DFT results

1. Cu2STe in P-4m2: PBEsol lowest zone-centre optic mode frequency (negative when imaginary) 71.25 cm^-1, 300 K lattice-scattering resistivity in the basal plane 20.31 μΩ-cm, phonon contribution to the c-axis resistivity at 300 K 39.81 μΩ-cm, electron-phonon coupling parameter 0.483, 300 K electron mean free path 6.451 nm
2. K2TlVSe4 in I-42m, at 1.5 GPa: HSE06 theoretical band-gap energy 2.08 eV
3. tetragonal Cu1 Ga1 Nb4 in I422, tetragonal: PBEsol formation energy -0.11 eV/atom
4. rhombohedral Au1 Ni1 S2 in R-3m, rhombohedral: HSE06 average volume per atom 17.3 A^3/atom
5. trigonal Al2 Ir1 Pt2 in P-3m1, trigonal: HSE06 average volume per atom 15.0 A^3/atom
6. cubic Fe1 Mn2 Pb1 in F-43m, cubic: PBEsol (remark: not the ground state) net spin moment 1.91 μB/atom
7. cubic Fr2 I6 Mn1 in Fm-3m, cubic: PBEsol average volume per atom 40.2 A^3/atom
8. Ta4CN3 in Pm: r2SCAN intrinsic resistivity at 300 K 125.9 μΩ-cm
9. monoclinic Lu1 O4 V1 in P2/c, monoclinic: PBEsol theoretical band-gap energy 1.78 eV [observed: Lu1 O4 V1 (I41/amd): band gap 3.79 eV (normal-incidence reflectance maximum)]
10. rhombohedral Cr1 Rb1 S2 in R3m, rhombohedral: HISS net spin moment 0.75 μB/atom
11. monoclinic Cl4 F2 Rb2 Si1 in C2/m, monoclinic: r2SCAN (remark: doubtful) hole eff. mass (directional harmonic avg.) 1.658 m0
12. orthorhombic Rh3 Sn1 in Fmmm, orthorhombic: PBEsol average volume per atom 14.9 A^3/atom